Bi2Pd2Li (P-6m2) by r2SCAN => computed electronic band gap 0.00 eV
pyrite-type magnesium ditelluride by HSE06 => computed electronic band gap 1.89 eV
Mg16Si8C (Pm), spin-unpolarized by r2SCAN => computed electronic band gap 0.00 eV
manganochromite (manganese chromite) by HSE06 => computed electronic band gap 3.82 eV; vs observed: band gap = 2.5 eV (single crystal, 10 K, optical conductivity onset from reflectivity)
SnCoHf (P-62m) by r2SCAN => computed electronic band gap 0.00 eV
CrMnSeO6 (P2_12_12) by r²SCAN+U+rVV10 => computed electronic band gap 1.36 eV
In4SnTe7 (Pmn21) by HSE06 => computed electronic band gap 1.53 eV
Bi24AgSb7Se48 (Cm) by r²SCAN+rVV10 => computed electronic band gap 0.00 eV
Ga2Ge2O7 (C2/c) by HSE06 => computed electronic band gap 4.72 eV
Cr7Mg16SbN24 (Pm) by HSE06 => computed electronic band gap 1.79 eV
GaHoCaO4 (Pnma) by r2SCAN (remark: 4f levels left out) => computed electronic band gap 4.24 eV
Cd2HgS3 (Cc) by HSEsol => computed electronic band gap 1.42 eV